{"formula": "ordered Al2S1.5Se1.5", "sg": "P2/m", "case": "+0.75% [100] uniaxial strain", "xc": "PBE+D3(BJ)", "mean atomic volume [A^3/atom]": 19.8}
{"formula": "ordered PtGe0.25Si0.75", "sg": "Pm", "case": "-0.5% [010] uniaxial strain", "xc": "DFT (PBE)", "mean atomic volume [A^3/atom]": 15.8}
{"formula": "BaHg2Si2Te7", "sg": "Pc", "xc": "DFT (PBEsol)", "mean atomic volume [A^3/atom]": 33.1}
{"formula": "WMo2Si6 (tungsten molybdenum silicide)", "sg": "C222", "case": "(010) biaxial strain, ε = +1%", "xc": "DFT (PBEsol)", "mean atomic volume [A^3/atom]": 13.5}
{"formula": "Hg2ZnTe3 (mercury zinc telluride)", "sg": "I-4m2", "xc": "DFT (PBEsol)", "mean atomic volume [A^3/atom]": 32.3}
{"formula": "ordered AgTa0.5Nb0.5O3", "sg": "P4/m", "xc": "DFT (PBE)", "mean atomic volume [A^3/atom]": 12.5}
{"formula": "HfZr2TiSi4", "sg": "Pm", "case": "+0.8% biaxial strain in the (100) plane", "xc": "MACE-MPA-0 (machine-learned potential)", "mean atomic volume [A^3/atom]": 17.0}
{"formula": "Sn4As3 (tin arsenide)", "sg": "R-3m", "case": "+1.2% [1-100] uniaxial strain", "xc": "DFT (PBEsol)", "mean atomic volume [A^3/atom]": 24.8, "expt.": "unstrained Sn4As3 (R-3m): volume = 24.76 Å³/atom (diffraction)"}